formula & space group & case & functional & result & measured \\
\hline
WMoSe4 & P-6m2 & +2.25% biaxial strain in the (0001) plane & PBE+D3(BJ) & lattice constant a 3.350 Å; lattice constant c 12.63 Å; density 8.057 g/cm³; mean distance to the nearest neighbour 2.545 Å; shortest distance from W to its first shell of neighbours 2.548 Å; longest distance from W to its first shell of neighbours 2.548 Å & - \\
CdHgZr$_2$S$_6$ & #155 & -0.8% isotropic strain within the (0001) plane & DFT-PBEsol & lattice constant a 6.554 Å; lattice constant c 17.70 Å; density 5.205 g/cm³; mean distance to the nearest neighbour 2.476 Å; shortest distance from Cd to its first shell of neighbours 2.462 Å; longest distance from Cd to its first shell of neighbours 2.462 Å & - \\
orthorhombic perovskite cadmium metastannate & - & +1.5% uniaxial strain parallel to [010] & DFT (r2SCAN) & lattice constant a 5.593 Å; lattice constant b 8.040 Å; lattice constant c 5.469 Å; density 7.538 g/cm³; mean distance to the nearest neighbour 2.109 Å; shortest distance from Cd to its first shell of neighbours 2.263 Å & CdSnO3 (Pnma): a = 5.577, b = 7.874, c = 5.458 Å (single crystal, 300 K, on the paper's own axes); unstrained CdSnO3 (perovskite type, Pnma): density = 7.615 g/cm³ (X-ray cell volume) \\
HfSiC$_2$ & #156 & - & DFT (r2SCAN) & lattice constant a 3.298 Å; lattice constant c 22.19 Å; density 7.330 g/cm³; mean distance to the nearest neighbour 1.980 Å & - \\
IrMn & P4/mmm & - & DFT (LDA) & lattice constant a 2.607 Å; lattice constant c 3.586 Å; density 16.84 g/cm³; mean distance to the nearest neighbour 2.571 Å; shortest distance from Mn to its first shell of neighbours 2.571 Å; longest distance from Mn to its first shell of neighbours 2.607 Å & a = 2.726, c = 3.643 Å (diffraction) \\
CrFeB$_2$ & #109 & +2% uniaxial strain parallel to [110] & DFT-PBE & lattice constant a 2.957 Å; lattice constant c 15.27 Å; density 6.443 g/cm³; mean distance to the nearest neighbour 1.975 Å; shortest distance from Fe to its first shell of neighbours 2.144 Å; longest distance from Fe to its first shell of neighbours 2.214 Å & - \\
ScGa$_2$AlO$_6$ & #146 & - & DFT-PBEsol & lattice constant a 5.042 Å; lattice constant c 13.41 Å; density 5.187 g/cm³; mean distance to the nearest neighbour 1.924 Å & - \\
Li6S2HI & C2 & - & DFT-PBEsol & lattice constant a 6.621 Å; lattice constant b 5.996 Å; lattice constant c 8.992 Å; density 2.187 g/cm³; mean distance to the nearest neighbour 2.191 Å; β of the conventional cell 96.31 ° & - \\